DFT results

Task: estimate the PBE result for AgCNi3 [Pm-3m].
Answer: density of states within about 0.2 eV of the Fermi energy 1.024 states/eV per atom and highest spin magnetic moment among all atomic sites 0.000 μ_B

Task: estimate the PBEsol result for CuAu-ordered In₀.₅Ga₀.₅P (+2% (001) biaxial strain, out-of-plane dimension fixed).
Answer: calculated E_g 0.68 eV
Experiment gives unstrained In0.5Ga0.5P (alloy, F-43m) a band gap of 1.85 eV (direct).

Task: estimate the PET-OMAD-S (machine-learned potential) result for ordered AlSb₀.₅As₀.₅ [P4̄m2, no. 115].
Answer: Voigt–Reuss–Hill shear modulus 32.49 GPa, polycrystalline Young's modulus (Hill) 82.04 GPa, maximum zone-centre vibrational frequency of the computational cell 362.9 cm⁻¹, mixing enthalpy with respect to F4̄3m AlAs and F4̄3m AlSb 25.83 meV per atom, Poisson's ratio (Hill) 0.263 and longitudinal wave velocity of the polycrystalline aggregate 5.012 km s⁻¹

Task: estimate the HSE06@PBE result for InBN₂ [P4̄m2, no. 115].
Answer: calculated E_g 1.94 eV

Q: What does PBEsol give for sphalerite-type CdSe?
A: The cell volume per atom is 28.2 Å3/atom.
Experiment gives CdSe (P63mc) a volume of 28.05 Å³/atom (diffraction).

Task: estimate the PBEsol result for zinc blende BP.
Answer: relative permittivity ε_r (electronic contribution, averaged over directions) 9.305, long-wavelength refractive index n_∞ averaged over polarisation directions 3.050 and optical anisotropy Δn (n_e − n_o) 0.000
Experiment gives BP (F-43m) an electronic permittivity of 8.2 (zinc-blende) and a refractive index of 3.1 (zincblende, 300 K).

Task: estimate the PET-MAD-S 1.6 (machine-learned potential) result for AuAg2Sb [P-3m1].
Answer: elastic stiffness constant C44 8.06 GPa, Poisson's ratio (Hill) 0.448, longitudinal wave velocity of the polycrystalline aggregate 2.957 km s⁻¹, v_t (polycrystal) 0.911 km s⁻¹ and Debye temperature from elastic constants 113.8 K

Task: estimate the PBEsol result for Li₂CN₂ [I4/mmm, no. 139] (P = 9 GPa).
Answer: elastic stiffness constant C44 -9.55 GPa

Q: What does PBE0@PBE give for ordered Ba₀.₂₅Sr₀.₇₅F₂ [Pm3̄m, no. 221]?
A: The calculated E_g is 9.52 eV.

Task: estimate the PET-OMat-S (machine-learned potential) result for TiTaW2 [P4/mmm].
Answer: elastic stiffness constant C44 35.53 GPa, Poisson's ratio (Hill) 0.414, longitudinal wave velocity of the polycrystalline aggregate 4.131 km s⁻¹, v_t (polycrystal) 1.579 km s⁻¹ and Debye temperature from elastic constants 209.1 K

Task: estimate the optB88-vdW result for Ir (ε_biax = -1.5% in the (001) plane).
Answer: density of states within about 0.2 eV of the Fermi energy 0.946 states/eV per atom, mean Fermi speed 7.823 10⁵ m/s, unscreened plasma energy averaged over polarisation directions 10.63 eV, in-plane Drude plasma frequency 10.55 eV, free-carrier plasma energy in the c direction 10.79 eV and directionally averaged resistivity–mean free path product 3.666 10⁻¹⁶ Ω m²
Experimentally, Ir (Fm-3m) has a product of resistivity and mean free path of 3.8 10⁻¹⁶ Ω m² (film, 295 K, by Fuchs' model, Fuchs-Sondheimer fit of resistivity against thickness).

Task: estimate the PBEsol result for Ta₂Ag [P3̄m1, no. 164].
Answer: density of states within about 0.2 eV of the Fermi energy 0.745 states/eV per atom, mean Fermi speed 4.780 10⁵ m/s, Voigt–Reuss–Hill shear modulus 50.42 GPa, polycrystalline Young's modulus (Hill) 138.2 GPa, elastic stiffness constant C11 270.7 GPa and elastic stiffness constant C12 128.2 GPa